r2SCAN meta-GGA gives a Zn atom (bonded to 4 O; 3.22 Å from the defect) at interstitial H (charge -1; as a hydroxyl; nearest metals Ga at 2.5 Å, Ga at 2.7 Å, In at 2.8 Å, Ga at 3.2 Å and Zn at 3.2 Å) in non-crystalline InGaZnO<sub>4</sub> (remark: such values missed their lab check; a learned potential made the glass; it may ionize in a larger cell; metals trap two of the electrons, and in HSE06 such forms are almost never as stable as charge +1; includes a lasting rearrangement of the glass) a quadrupole coupling C_Q of ⁶⁷Zn of 34.9 MHz and a field-gradient asymmetry η of 0.74.

r2SCAN+rVV10 gives the reaction [C4H9O3P]H* + Hf(MeCp)2Me(OMe) → [C4H9O3P]Hf(MeCp)2(OMe)* + CH4 (Hf(MeCp)2Me(OMe) = methoxo(methyl)bis(methylcyclopentadienyl)hafnium) at a full inhibitor layer of butylphosphonic acid (bound by BuPO3H2 → PC4H10O3* + ½ H2; 5.4 per nm²) on clean (111) facet of Cu (simulation cell cross-section 1.48 nm²) (remark: not checked against measurements; from a constrained structure, not a true saddle) a transition-state energy (relative to the separated reactants) of 4.55 eV and an activation barrier (from the adsorbed state) of 5.11 eV.

B2GP-PLYP-D3(BJ)//ωB97X-D3(BJ) gives the gas-phase ion-pair formation e⁻ + APTES → CH3CH2OSi(OCH2CH3)CH2CH2CH2NH2⁺ (rearranged) + OEt⁻ + e⁻ (parent molecule: (3-aminopropyl)triethoxysilane) (remark: not checked against measurements) a thermochemical threshold energy at 0 K of 7.18 eV.

ωB97M-V//r2SCAN+rVV10 gives the reaction N-H* + APTES → N-Si(OEt)2(C3H8N)* + EtOH (APTES = (3-aminopropyl)triethoxysilane) on non-crystalline Si<sub>3</sub>N<sub>4</sub> with 4.3 surface NH<sub>2</sub> and 4.3 surface NH per square nanometer (simulation cell cross-section 1.16 nm²) (remark: r2SCAN+rVV10 missed its lab check on barriers; a higher saddle may lie on the way; its edge-sharing tetrahedra may be unusually reactive; one patch of a glass that a learned potential made; the slab has a lower form) a transition-state energy (relative to the separated reactants) of 0.14 eV.

DFT-LDA gives ZrO<sub>2</sub> in the tetragonal P42/nmc phase with 18.8% germanium substitution on the cation sublattice (zero stress, one Zr<sub>26</sub>Ge<sub>6</sub>O<sub>64</sub> special quasirandom structure (SQS)) (remark: not checked against measurements) a mean optical permittivity of 5.38.

r2SCAN ΔSCF on r2SCAN+rVV10 geometries gives a C atom (bonded to 3 H and Ti; one of 2 alike) of gaseous bis(cyclopentadienyl)dimethyltitanium (TiCp2Me2) (molecule in vacuo) a core-level C 1s binding energy (from the vacuum level, calibrated to one measured line) of 288.34 eV, a core-level C 1s binding-energy shift (relative to C bonded to 4 H in gaseous CH4) of -2.50 eV, an initial-state part of the C 1s shift (relative to C bonded to 4 H in gaseous CH4) of -0.80 eV and a final-state (screening) part of the C 1s shift (relative to C bonded to 4 H in gaseous CH4) of -1.70 eV.

In experiments on CaSi (Cmcm), a = 4.59, b = 10.795, c = 3.91 Å (diffraction, on the paper's own axes). GGA-PBEsol predicts that CrB-type CaSi [Cmcm] (axes c < a < b) has a lattice constant a of 4.475 Å, a lattice constant b of 10.651 Å and a lattice constant c of 3.862 Å.

PBE0-D3(BJ)//ωB97X-D3(BJ) predicts that the gas-phase reaction CoCp(CO)2 + Si(CH3)(OSiH3)3 → Co(CH3)(CO)2 + Si(OSiH3)3(cyclo[CHCHCHCHCH]) (second reactant: a molecular model of a methyl; surface modeled: a low-k organosilicate) (remark: not checked against measurements) has a transition-state enthalpy at 298 K (relative to the separated reactants, singlet path, step 1 of 2) of 208.1 kJ/mol.

RPBE//rev-vdW-DF2 predicts that CH<sub>3</sub>NCH adsorbed on the N-terminated (10-11) surface of ε-TaN (remark: the same calculation in rev-vdW-DF2 missed its lab check) has a formation energy (against CH4(g), NH3(g) and H2(g)) of 1.31 eV.

harmonic transition-state theory on RPBE//rev-vdW-DF2 predicts that AlBrI<sub>2</sub>(ads) → AlBrI(ads) + I(ads) on Al-terminated Al<sub>3</sub>Ti(110) has a log10 of the forward rate constant in s⁻¹ (200 °C) of 12.1, a log10 of the forward rate constant in s⁻¹ (300 °C) of 12.2, a log10 of the forward rate constant in s⁻¹ (400 °C) of 12.2, a log10 of the backward rate constant in s⁻¹ (300 °C, per site at unit coverages) of 10.9 and a log10 of the reaction probability per collision from the gas (300 °C) of 0.0.

ωB97M-V//ωB97X-D3(BJ) gives the gas-phase dissociative electron attachment e⁻ + SiMe2(OSiH3) → SiMe(OSiH3)⁻ + CH3 (remark: not checked against measurements) a thermochemical threshold energy at 0 K of 1.92 eV.

ωB97M-V//ωB97X-D3(BJ) gives gaseous SiI (name: iodosilylidyne radical) an adiabatic ionization energy of 7.08 eV.

LAK predicts that H on O's site in a stack of orthorhombic Hf0.5Zr0.5O2 between W(001) electrodes with 6.0 more O per nm² (at interface 1, 1.2 Å away from the last atomic plane of the electrode, bonded to 1×W and 2×Zr, 7.5×10¹³ cm⁻²) (remark: one site in one model; the defect moves or rebonds away from this site; includes another atom's leaving its site; includes a wider rearrangement of the stack; only its sign was checked against measurements) has a shift of the electron barrier (positive if the effective work function rises) of -0.08 eV.

r2SCAN-D4//ωB97X-D3(BJ) gives the gas-phase dissociative electron attachment e⁻ + ZrF4(PH3) → ZrF3(PH3) + F⁻ (remark: not checked against measurements) a thermochemical threshold energy at 0 K of 3.36 eV.

HSE06 on r2SCAN geometries gives a Ga atom (neighbours O at 1.85, 1.90 and 1.93 Å; H at 1.76 Å; nearest metal Ga at 2.89 Å; 1.75 Å from the defect) at an O vacancy holding one H (charge 0; as H on metal; the missing O was bonded to 3 Ga; nearest metals Ga at 1.7 Å, Ga at 1.8 Å, Ga at 2.1 Å, Ga at 3.4 Å and Ga at 3.4 Å) in non-crystalline Ga<sub>2</sub>O<sub>3</sub> (remark: a learned potential made the glass; this form is never the stable one in HSE06) a net s spin on the atom (in its PAW sphere) of 0.025 electrons, a net p spin on the atom (in its PAW sphere) of 0.028 electrons and a net d spin on the atom (in its PAW sphere) of 0.013 electrons.

BEEF-vdW on rescaled rev-vdW-DF2 geometries gives subsurface interstitial F under the Si-terminated C54-TiSi2(111) surface (axes a < b < c, the most weakly bound atom of an adsorbed layer of 10.3 F atoms/nm² (7 per cell), with the others left on the surface, most stable site up to 2.15 Å deep) (remark: the same calculation in rev-vdW-DF2 missed its lab check on pure metals; the clean surface is partly reconstructed; the layer reconstructs the surface, and other reconstructions may be lower) an energy relative to F on the surface of 4.08 eV.

r2SCAN+rVV10 gives the reaction RuCp2 → C10H9Ru* + H* (by C-H scission; RuCp2 = bis(cyclopentadienyl)ruthenium) at a full inhibitor layer of bis(dimethylamino)dimethylsilane (bound by SiMe2(NMe2)2 → SiC6H17N2* + ½ H2; 1.9 per nm²) on clean (0001) facet of Ru (simulation cell cross-section 1.57 nm²) (remark: an unconfirmed saddle; the inhibitors move aside, over an unknown barrier) a Bader charge of the reacting Ru atom at the transition state of 0.08 e, a Bader charge of the reacting C atom at the transition state of -0.28 e and a Bader charge of the reacting H atom at the transition state of -0.03 e.

r2SCAN+rVV10 predicts that Br<sub>2</sub> adsorption on OH- and H-covered Si(100)-2×1, one OH and one H per dimer, all OH on the same side of the row (intact molecule, surface coverage 0.85 nm^-2) (remark: not checked against measurements; at best metastable, as a reacted form is lower in r2SCAN+rVV10) has an adsorption energy (negative if bound) of -0.50 eV.

a mean-field microkinetic model on RPBE//rev-vdW-DF2 (worse than guessing on published processes) gives thermal ALD of Mo on Mo(110) from MoI4, then Si2H6 (doses: 10 Pa for 2 s then 100 Pa for 10 s, with 5 s purges) (remark: this model missed its lab check; self-limited growth, with solid Mo5Si3 favoured) a net Mo growth per cycle (100 °C) of 6.0 atoms/nm².

HSE06 on r2SCAN geometries predicts that a Zn atom (bonded to 4 O; 3.95 Å from the defect) at interstitial H (charge +1; as a hydroxyl; nearest metals Zn at 2.3 Å, In at 2.6 Å, In at 2.8 Å, Ga at 2.8 Å and Zn at 3.3 Å) in amorphous In-Ga-Zn-O (In:Ga:Zn = 1:1:2) (remark: such values missed their lab check; a learned potential made the glass) has a quadrupole coupling C_Q of ⁶⁷Zn of 21.2 MHz.

transition-state theory on rev-vdW-DF2//r2SCAN+rVV10 gives the reaction O-H* + Hf(NMe2)4 → O-Hf(NMe2)3* + HNMe2 (Hf(NMe2)4 = tetrakis(dimethylamido)hafnium) at a full inhibitor layer of hexamethyldisilazane (bound by SiMe3(NHSiMe3) + H* → SiC3H9* + SiC3H11N; 2.5 per nm²) on amorphous HfO<sub>2</sub> with 6.7 OH/nm² (10 Pa gas pressure, 1.19 nm² cell) (remark: not checked against measurements; a surface atom is drawn up, over an unknown barrier; one patch of a glass that a learned potential made; the top may be a constrained point on the way into the layer; with estimated vibrations) a log10 of the net rate per site in s⁻¹, ignoring competing reactions (150 °C) of -16.3, a log10 of the net rate per site in s⁻¹, ignoring competing reactions (250 °C) of -14.2 and a log10 of the net rate per site in s⁻¹, ignoring competing reactions (350 °C) of -12.8.

HSE06 on r2SCAN+rVV10 geometries predicts that a 4-layer stack of BN in Ab Bc Ca Ab stacking (notation starts at the bottom, capitals mark anions, subject to a perpendicular field D/ε0, positive when directed upward, structure kept fixed, step is the potential change from the lower vacuum to the upper, net of the bare applied-field drop) (remark: not checked against measurements) has an electrostatic potential step at -2 V/nm of -1265.8 mV, an electrostatic potential step at 0 V/nm of 343.3 mV and an electrostatic potential step at 2 V/nm of 1954.8 mV.

transition-state theory with Eckart tunneling on ωB97M-V//ωB97X-D3(BJ) predicts that the gas-phase ligand exchange Ru(MeCp)2 + AlH3 → RuH(MeCp) + AlH2(MeCp) (remark: not checked against measurements; in ωB97M-V at 300 °C it's limited by the products' separation, so only an upper bound) has a log10 of the rate constant in cm³ molecule⁻¹ s⁻¹ (100 °C, high-pressure limit) of -43.6, a log10 of the rate constant in cm³ molecule⁻¹ s⁻¹ (200 °C, high-pressure limit) of -35.5, a log10 of the rate constant in cm³ molecule⁻¹ s⁻¹ (300 °C, high-pressure limit) of -30.2 and a log10 of the rate constant in cm³ molecule⁻¹ s⁻¹ (400 °C, high-pressure limit) of -26.5.

optB88-vdW//rev-vdW-DF2 predicts that the elementary step CHC(CF<sub>3</sub>)O* + O* → CC(CF<sub>3</sub>)O* + OH* on Rh(111) (remark: the same calculation in rev-vdW-DF2 missed its lab check) has an activation barrier from the separately adsorbed reactants of 1.48 eV.

ωB97M-V//ωB97X-D3(BJ) predicts that the gas-phase bond fission of ZrH<sub>3</sub>Cl yielding ZrH<sub>3</sub> + Cl (remark: not checked against measurements) has a bond dissociation energy at 0 K of 5.27 eV.

r2SCAN+rVV10 gives the reaction Si-O + H2O → Si-OH + H-O of one molecule with one Si-O bond in Si<sub>30</sub>C<sub>10</sub>O<sub>55</sub>H<sub>30</sub> supercell representing OSG (SiCOH) with 1 terminal methyl per 3 Si (single typical site: bond length 1.6 Å, Si under attack with 4 O neighbors, departing O with 2 Si neighbors and a bond angle of 164°) (remark: the glass is a bond-switching model; a higher saddle may lie on the way) a zero-point correction to the transition-state energy (relative to the free gas and the empty glass) of 0.06 eV.

scalar-relativistic LDA predicts that an isolated pair of neutral Na and Ca atoms (lowest electronic state found, classical scattering by the repulsive part of the potential, by centre-of-mass energy) (remark: not checked against measurements) has a momentum-transfer cross section (at 100 eV) of 2.90 Å², a momentum-transfer cross section (at 300 eV) of 1.48 Å², a momentum-transfer cross section (at 1000 eV) of 0.684 Å² and a momentum-transfer cross section (at 3000 eV) of 0.284 Å².

TASK gives L10 TiGa [P4/mmm] (remark: not checked against measurements) a product ρλ of resistivity and mean free path (constant mean free path, along a) of 9.01 ×10⁻¹⁶ Ω m², a product ρλ of resistivity and mean free path (constant mean free path, along c) of 12.2 ×10⁻¹⁶ Ω m² and a product ρλ of resistivity and mean free path (constant mean free path, averaged over directions) of 9.87 ×10⁻¹⁶ Ω m².

DD-RSH-CAM predicts that Cu on the Ti site (CuTi) in anatase titanium(IV) oxide [I4<sub>1</sub>/amd, #141] (remark: this charge state isn't settled) has a distance from the Cu atom to its nearest neighbour, O (charge +3) of 1.86 Å, a displacement of the Cu atom from the lattice site (charge +3) of 0.69 Å, a distance from the Cu atom to its nearest neighbour, O (charge +2) of 1.93 Å, a displacement of the Cu atom from the lattice site (charge +2) of 0.60 Å, a distance from the Cu atom to its nearest neighbour, O (charge +1) of 1.91 Å and a displacement of the Cu atom from the lattice site (charge +1) of 0.58 Å.

ωB97M-V/SMD//B3LYP-D4 with 12 explicit outer waters gives the aqueous equilibrium [InCl(H2O)5]²⁺ + Cl⁻ ⇌ [InCl2(H2O)4]⁺ + H2O (remark: this method missed its lab check; the method's mean absolute error on like measurements is 1.8 log units) a log10 of the binding constant at 25 °C of 5.0 and a standard Gibbs energy of reaction at 25 °C of -28.3 kJ/mol.

r2SCAN on HSE06 geometries gives As on Si's site next to interstitial H in 4H-SiC [P63mc] (4H polytype, charge +1, spin 1/2, on the quasi-cubic site of Si, about Cs symmetry, nucleus: Si with 4 C at 1.87 Å and 1 H at 1.94 Å, 3.26 Å from the atom with the most spin) (remark: this charge is never the stable one) a net spin on the atom (in its Voronoi cell) of 0.021 electrons.

r2SCAN meta-GGA gives interstitial O in amorphous In-Ga oxide (In:Ga = 1:2) (charge 0, as a peroxide ion, with O bonded to Ga at 1.95 Å, In at 2.18 Å, and O bonded to In at 2.14 Å, In at 2.15 Å) (remark: a learned potential made the glass) a O-O bond length of 1.469 Å, a highest harmonic wavenumber of the defect's atoms, with the host held of 894 cm-1 and a mean Bader charge of that O of -0.69 e.